formula & symmetry & method & result & experimental value \\
\hline
calcium palladium silicide (Ca5Pd2Si) & I4/mcm & DFT (r2SCAN) & partial DOS of Ca 3d states at EF per eV and Ca atom 0.38; partial DOS of Pd 4d states at EF per eV and Pd atom 0.083; partial DOS of Si 3p states at EF per eV and Si atom 0.50 & - \\
C7H11MnN5O7 & P-1 & r2SCAN+rVV10 & zz component of the Mn electric-field-gradient tensor in its principal axis system 2.00 ×10²¹ V/m²; EFG asymmetry parameter η at the Mn site 0.66; magnitude of the Mn quadrupole coupling constant 16.0 MHz; highest zero-field quadrupole resonance frequency of the Mn nuclei 4.47 MHz & - \\
Pa2PoO7 & R-3m & DFT (r2SCAN) & electron effective mass m* 11.00 m0 & - \\
lithium bismuth niobium oxide (LiBi4Nb3O14) & C2/c & hybrid DFT (HSE06) & calculated minimum direct band gap 4.06 eV; bandgap calculated with spin–orbit coupling (SOC) 3.77 eV; calculated direct band gap with SOC 3.83 eV & band gap 3.0 eV (UV-visible spectra), band gap 3.0 eV \\
Mg-Ag-Ga compound MgAgGa & I4mm & DFT (r2SCAN) & partial DOS of Ag 4d states at EF per eV and Ag atom 0.060; partial DOS of Ga 4s states at EF per eV and Ga atom 0.098; partial DOS of Ga 4p states at EF per eV and Ga atom 0.42 & - \\
Ca-Y-Ir-Ga compound CaYIrGa & Amm2 & DFT (r2SCAN) & ratio of absorption cross-section to particle volume for a small sphere suspended in water at wavelengths of 400 to 700 nm 19 μm²/μm³; ratio of absorption cross-section to particle volume for a small sphere suspended in water at wavelengths of 700 to 1350 nm 5.7 μm²/μm³ & - \\
Cu2RhSeS2 & C2/m & hybrid DFT (HSE06) & calculated Eg 0.00 eV & - \\
Rb2TbBiSe4 & P2/m & r2SCAN+rVV10 & electron effective mass m* 0.37 m0 & - \\